First-principles data

We ran MS2 on HfTaGe (space group I4/mmm) (remark: doubtful: it includes the strain energy of another functional's geometry) and found that its formation enthalpy is -0.62 eV per atom. We ran SOGGA on ZnNi3S4 (space group P-43m) and found that its electronic DOS in a window of about ±0.2 eV centered on the Fermi energy is 0.843 states/eV per atom. We ran HSE06+D3(BJ) on 1T-TiS2 (-1% [0001] uniaxial strain) and found that its calculated band-gap energy is 0.59 eV. Measurements on unstrained TiS2 (C6, P-3m1) find an optical gap of 0.7 eV (298 K, Ti1+xS2, x near 0). When C18H10Cl2O2Te2 (space group P-1) is calculated with HSE06+D3(BJ), the calculated band-gap energy is 1.47 eV. When Pb2YNbO6 (space group C2/m) (under biaxial strain of +2.4% in the (001) plane) is calculated with PBEsol, the E_strain is 9.289 meV per atom and the mean in-plane stress (negative in compression) is 4.386 GPa. We ran HSE06 on CsCoO2 (space group Fd-3m) and found that its net magnetic moment μ is 1.00 μB per atom. When B20 CrSi is calculated with vdW-DF (remark: doubtful: the average over energy may be far from the value at the Fermi level itself, and can even change the other way), the electronic DOS in a window of about ±0.2 eV centered on the Fermi energy is 1.043 states/eV per atom. When MAX-phase Zr2GaC is calculated with PET-MAD-S 1.6 (machine-learned potential), the volume is 17.0 Å3/atom. When Sc4GaC2Sb (space group P-6m2) is calculated with BEEF-vdW, the volume is 17.8 Å3/atom. When BeAg2SnTe3S (space group P1) is calculated with r2SCAN, the median optical transition energy is 3.754 eV. When Ge2Cu3ZnO6 (space group P4mm) is calculated with HSE06 (remark: doubtful), the largest single-site spin moment (m_max) is 0.761 μ_B. When C2I4O2Pt2 (space group C2/c) is calculated with rVV10, the volume is 28.3 Å3/atom. We ran MACE-MPA-0 (machine-learned potential) on Tl2CuCl2Br2 (space group I4/mmm) and found that its lowest Γ-point phonon frequency excluding acoustic modes (imaginary reported as negative) is 24.58 cm⁻¹. When K2SnAs2 (space group Ibam) (-1.6% uniaxial strain along [010]) is calculated with r2SCAN, the E_strain is 0.784 meV per atom and the uniaxial tensile stress (negative in compression) is -0.448 GPa. When As2S2Se (space group Pnnm) is calculated with PET-OMAD-S+D3(BJ) (machine-learned potential) (remark: doubtful), the volume is 20.1 Å3/atom. We ran HSE06 on YMn3Ga9 (space group C2/m) (+1.5% uniaxial strain along [001]) and found that its calculated band-gap energy is 0.00 eV. When Fe5Co3NiPd (space group Cm) (+1.5% strain along the [010] axis, no transverse cell relaxation) is calculated with PBEsol (remark: doubtful), the E_strain is 2.607 meV per atom. We ran RPA@r2SCAN on TiRu4Al3 (space group P4/mmm) and found that its formation enthalpy is -0.70 eV per atom. We ran WC on CoNiAl12 (space group P-1) and found that its electronic DOS in a window of about ±0.4 eV centered on the Fermi energy is 0.409 states/eV per atom. We ran PBEsol on Sc3C2 (space group P-3m1) and found that its stiffness matrix element C33 is 86.57 GPa, its stiffness matrix element C44 is 14.40 GPa and its polycrystalline Poisson's ratio ν (Hill average) is 0.277. We ran revTPSS on CaCdCu4O6 (space group Pmm2) and found that its electronic DOS in a window of about ±0.4 eV centered on the Fermi energy is 0.292 states/eV per atom. When LaZn4Ga2 (space group Cmmm) (under 5 GPa pressure) is calculated with PBEsol, the Debye temperature derived from elastic moduli is 332.8 K. We ran LDA on spinel ZnGa2O4 (+0.8% [001] uniaxial strain) and found that its calculated minimum direct band gap is 2.773 eV. We ran LDA on ZnS (space group P63/mmc) and found that its volume is 15.5 Å3/atom. As measured, ZnS (P63mc) has a volume of 19.81 Å³/atom (diffraction). When Cu2ZnSnS4 (space group I-4) is calculated with HSE06, the unit-cell parameter a is 5.448 Å, the c lattice constant is 10.87 Å, the D_calc is 4.523 g cm⁻³, the average nearest-neighbor distance ⟨dNN⟩ is 2.343 Å, the minimum distance from Zn to its nearest neighbors is 2.351 Å and the longest center-to-vertex distance in the Zn coordination polyhedron is 2.351 Å. Measurements on it find a = 5.428, c = 10.864 Å (kesterite, powder, stoichiometric, quenched from 750 C, neutron diffraction) and a density of 4.564 g/cm³ (kesterite, 300 K, X-ray). When ScSb (space group P213) is calculated with PBEsol, the unit-cell parameter a is 5.668 Å, the D_calc is 6.080 g cm⁻³ and the average nearest-neighbor distance ⟨dNN⟩ is 2.944 Å. We ran BEEF-vdW on Zr4C2PSe (space group P-6m2) and found that its formation enthalpy is -1.17 eV per atom. We ran HSE06 on MnCo2Zn (space group Fm-3m) (remark: doubtful) and found that its formation enthalpy is -0.09 eV per atom. When Na2H4InO4Cl (space group P4/nmm) is calculated with MACE-MPA-0+D3(BJ) (machine-learned potential) (remark: without LO-TO splitting), the maximum zone-center phonon frequency (no LO-TO splitting) is 3530 cm⁻¹. When Ti2RuC (space group P63/mmc) is calculated with HSE06, the lowest Γ-point phonon frequency excluding acoustic modes (imaginary reported as negative) is 53.57 cm⁻¹. We ran evGW@r2SCAN on YScCu2Te4 (space group P2/m) and found that its calculated band-gap energy is 1.10 eV. When Sn4Se3SC4N4F4 (space group Pm) (under biaxial strain of +1.5% in the (001) plane) is calculated with HSE06, the calculated band-gap energy is 3.30 eV.